DFT results

Q: What does DFT (PBEsol) give for beta-Y2NCl3 (+1.2% strain applied along the [010] axis)?
A: The volume is 22.3 Å³/atom.
Experimentally, unstrained Y2NCl3 (C2/m) has a volume of 21.86 Å³/atom (diffraction).

Q: What does rMS-RPBEl give for As1 Au3 Ba2 Sn4 (P-4m2)?
A: The volume is 26.7 Å³/atom.